Calculated properties

CuMnO2 [C2/m] / hybrid DFT (HSE06) (remark: not the ground state) / largest spin moment on one atom 3.347 μB; vs experiment: ordered moment = 3.03 μB (for Mn, roughly, at 4 K, by neutron diffraction, on a powder)
HfZrC2 [Pmmn, orthorhombic] / LAK / density of states within about 0.4 eV of the Fermi level 0.118 states/eV per atom
rock-salt cesium iodide(001) surface, 11.4 Å thick film / hybrid DFT (HSE06) / calculated band gap 4.90 eV; vs experiment: CsI (B2 (CsCl type), Pm-3m): band gap = 6.4 eV (at zero pressure)
monoclinic gallium oxide / DFT (r2SCAN) / calculated band gap 3.27 eV; vs experiment: band gap = 4.6 eV (β)
selenium (Se) [Pm-3m, cubic] / DFT (PBE) / density of states within about 0.4 eV of the Fermi level 0.511 states/eV per atom
B20 PtGa, mercury at the gallium position (Hg_Ga), 1 of 16 replaced / DFT (PBE) / lattice constant a 5.000 Å / mean distance from the doped site to its 7 nearest neighbours 2.822 Å / change in volume per atom 1.678 %
SiGeS2Se2, antimony at the germanium position (Sb_Ge) in a sheet, Sb doping level: 25% / PBE+D3 (remark: doubtful: the k-mesh, or the interpolation on it, may be too coarse) / work function 5.24 eV
InAl3O6 [R3, rhombohedral], lead at the indium position (Pb_In), 1 of 4 replaced / PET-OMat-S+D3(BJ) (machine-learned potential) / substitution energy 2.90 eV